First-principles data

r²SCAN run on Al2AsBi [P3m1] finished: computed widest gap near the Fermi level = 0.225 eV, computed gap between filled and empty levels = 0.000 eV
DFT-LDA run on MgAl2SiO6 [P-3m1], V_Mg⁰, supercell size: 40 atoms finished: computed widest gap near the Fermi level = 1.024 eV, computed gap between filled and empty levels = 0.000 eV
HSEsol run on Na2CO3 [C2/m] finished: computed widest gap near the Fermi level = 5.893 eV, computed gap between filled and empty levels = 5.893 eV
AM05 run on Ge5Si7 [R3] finished: computed widest gap near the Fermi level = 0.363 eV, computed gap between filled and empty levels = 0.363 eV
HSE06@PBE run on HfZrSi2O8 [I-4m2], V_O⁰ (site 2 of 2), supercell size: 36 atoms finished: computed widest gap near the Fermi level = 4.189 eV, computed gap between filled and empty levels = 4.189 eV
HSE run on PtTe2, free-standing 2D crystal finished: computed widest gap near the Fermi level = 1.108 eV, computed gap between filled and empty levels = 1.108 eV
GGA-PBE run on GaAl5P5As [Cm], S_P (site 1 of 5), 6.67% S-doped finished: computed widest gap near the Fermi level = 1.500 eV, computed gap between filled and empty levels = 0.000 eV
r²SCAN run on WMoS2Se2 [P-6m2], Ta_W, on 1 of 4 sublattice sites finished: computed widest gap near the Fermi level = 0.374 eV, computed gap between filled and empty levels = 0.000 eV; vs measured: WMoS2Se2 (alloy, P63/mmc): optical gap = 1.74 eV (nanostructure, UV-Vis absorbance)
PBE0@PBE run on YSi2TaO8 [I-4], V_Si⁰ (site 1 of 2), supercell size: 24 atoms finished: computed widest gap near the Fermi level = 2.662 eV, computed gap between filled and empty levels = 2.023 eV, net spin moment of the cell = 4 μB, largest spin moment on one atom = 0.432 μB
HSE06@PBE run on 3C-SiC [F-43m], Sn_Si, on 1 of 16 sublattice sites finished: computed widest gap near the Fermi level = 2.288 eV, computed gap between filled and empty levels = 2.288 eV; vs measured: undoped SiC (cubic 3C zincblende, F-43m): band gap = 2.4 eV
optB86b-vdW run on NaAgClBr [R3m] finished: computed widest gap near the Fermi level = 2.228 eV, computed gap between filled and empty levels = 2.228 eV
GGA-PBEsol run on CdZnS2 [P-4m2] finished: computed widest gap near the Fermi level = 1.370 eV, computed gap between filled and empty levels = 1.370 eV